| Crystal | Symmetry | System | Theory | Mean atomic volume [Å³/atom] | experiment |
|---|---|---|---|---|---|
| In₃AlN₂Sb₂ | Pmm2 | - | PET-OMAD-S (machine-learned potential) | 21.8 | - |
| Sn3VSe3Te5 | P3m1 | - | r2SCAN+rVV10 | 27.7 | - |
| Ga₂As₂Se₃Te₃ | P2/m | under uniaxial strain of -1% in the [010] direction | HSE06 | 26.1 | - |
| Pt3Pd2In | Fddd | -1% biaxial strain in the (001) plane | PET-OMAD-S (machine-learned potential) | 15.3 | - |
| TlAlF₆ | R3̄ | - | r²SCAN | 12.6 | - |
| KAgO₂ | Pmmm | ε_biax = -3% in the (001) plane | AM05 | 15.6 | - |
| Mo₂FePt₉ | P4/mmm | - | BEEF-vdW | 15.6 | - |
| Sr4SnGeO8 | Cmmm | - | rigid-ion Morse (force field) | 14.0 | - |
| Ag₂HgSnSe₂Te₂ | C2 | - | optPBE-vdW | 32.3 | - |
| Zr₄NiGa | P4/mcc | pressurized to 12 GPa | PET-OMat-S (machine-learned potential) | 17.6 | - |
| HfTiTl₄Al₆ | Amm2 | - | r²SCAN | 20.7 | - |
| Hf₇Rh₆ | R3̄m | - | SevenNet-0 (machine-learned potential) | 18.0 | - |
| InGa₂AlSb₄ | C2 | - | LDA | 29.1 | - |
| CaMg2Hg3O6 | C2/m | - | r²SCAN | 14.5 | - |
| AlAs | Pa-3 | - | LDA | 20.5 | AlAs (F-43m): volume = 22.67 Å³/atom (diffraction) |
| Pd9AgBi2 | P4/mmm | at 4 GPa | HSE06 | 16.1 | - |